Simulation summary

Ru$_{2}$NiSn (space group P4/mmm) by LDA → lowest optical phonon at the zone centre (negative if imaginary) 56.50 cm⁻¹
FeCr$_{2}$S$_{4}$ (space group Fd-3m), +0.5% strain applied along the [001] axis by PBEsol → density 4.184 g/cm³, mean distance to the nearest neighbour 2.261 Å, shortest distance from Cr to its first shell of neighbours 2.358 Å, longest distance from Cr to its first shell of neighbours 2.362 Å, mean transverse strain -0.154 %; vs experiment: unstrained FeCr2S4 (daubréelite, Fd-3m): density = 3.81 g/cm³ (measured density, natural mineral)
ordered FrNiBr$_{1.5}$Cl$_{1.5}$ (space group R-3m), constrained to the Fr$_{2}$Pd$_{2}$Br$_{3}$Cl$_{3}$ lattice by HSE06 → largest spin moment on one atom 1.748 μB
HfRuI$_{6}$ (space group P-31m) by LDA → bulk modulus 20 GPa
C$_{7}$H$_{3}$ClN$_{2}$O$_{2}$ (space group P-1), +1.5% equibiaxial strain in (001) by rVV10 → energy relative to the unstrained cell 0.305 meV/atom, mean in-plane stress, positive in tension 0.260 GPa
CaLi2Ga (space group Fm-3m) by PET-OMAD-S (machine-learned potential) → lowest optical phonon at the zone centre (negative if imaginary) 128.9 cm⁻¹
C$_{2}$H$_{12}$N$_{12}$O$_{4}$ (space group C2/c), 2 GPa by HSE06+D3 → lattice constant a 20.08 Å, lattice constant b 4.127 Å, lattice constant c 14.67 Å, density 1.752 g/cm³, mean distance to the nearest neighbour 1.131 Å, shortest distance from O to its first shell of neighbours 0.986 Å; vs experiment: C2H12N12O4 (C2/c): a = 20.62, b = 4.31, c = 15.051 Å (173 K, X-ray diffraction, on the paper's own axes)
L10 NiFe (space group P4/mmm) by PBEsol (remark: without LO-TO splitting) → highest zone-center phonon 302 cm⁻¹
Y$_{2}$Re$_{2}$CSi$_{2}$ (space group C2/m), 6 GPa by PBEsol → density of states within about 0.2 eV of the Fermi level 0.523 states/eV per atom
Ti (space group R-3m) by r2SCAN-L → density of states within about 0.2 eV of the Fermi level 1.181 states/eV per atom, mean Fermi velocity 2.747 10⁵ m/s
SrMnRhAs$_{2}$ (space group F222) by PBEsol → density of states within about 0.4 eV of the Fermi level 0.593 states/eV per atom, largest spin moment on one atom 2.274 μB
NaInS$_{2}$ (space group I-42d) by PBEsol → electron effective mass 0.27 electron masses